Simulation summary

Q: What does DFT-PBE give for Cu8SbAs3 (Amm2) (-1% biaxial strain in the (010) plane)?
A: The atomic volume is 14.9 Å³ per atom.

Q: What does DFT-PBEsol give for WReS$_2$Se$_2$ (P-6m2, No. 187) (at 6 gigapascals)?
A: The magnetic moment is 0.04 μ_B/atom.

Task: estimate the r2SCAN+rVV10 result for wolframite-type manganese tungstate (under biaxial strain of +4.5% in the (100) plane, other dimensions fixed).
Answer: magnetic moment 0.83 μ_B/atom

Task: estimate the DFT (LDA) result for Na$_3$LiS$_4$ (P-3m1, No. 164) ((0001) plane strained biaxially by +1.2%).
Answer: theoretical electronic band gap 1.22 eV

Q: What does DFT (r2SCAN) give for Na$_3$LiO$_2$ (Pn-3m, No. 224)?
A: The conduction-band effective mass is 0.41 m_e.

Q: What does WC give for a sheet of GeBiSbTe4?
A: The theoretical smallest direct gap is 1.000 eV.

Q: What does DFT (r2SCAN) give for PbSn2Se3 (P-3m1)?
A: The ΔE$_f$ is -0.50 eV atom⁻¹.

Task: estimate the SCC-DFTB (tight binding) result for silver (R-3m, No. 166) (ε_[1-100] = -1.5%, uniaxial).
Answer: atomic volume 19.2 Å³ per atom
In the lab, unstrained Ag (Fm-3m) shows a volume of 17.05 Å³/atom (293 K, diffraction).

Task: estimate the DFT (r2SCAN) result for B1 cadmium telluride ((001) plane strained biaxially by -3%).
Answer: density of states N(E) averaged over approximately E$_F$ ± 0.2 eV 0.302 states/eV per atom, average electron speed at the Fermi level 5.598 10⁵ m/s, strain energy per atom 17.73 meV atom⁻¹ and avg. in-plane stress (+ = tension) -3.490 GPa

Task: estimate the HSE06@PBE result for CLYC (CLYC).
Answer: theoretical smallest direct gap 6.537 eV
In the lab, it shows a band gap of 7.5 eV (estimate from optical spectroscopy).

Q: What does DFT-PBE give for Ag$_2$CuSn (Pmm2, No. 25) ((001) plane strained biaxially by -2%)?
A: The strain energy per atom is 5.284 meV atom⁻¹ and the avg. in-plane stress (+ = tension) is -2.094 GPa.

Q: What does r2SCAN+rVV10 give for WMoSe4 (P-6m2) (+4.5% biaxial strain in the (0001) plane) (remark: without LO-TO splitting)?
A: The ω$_{max}$(Γ) is 337 cm^-1.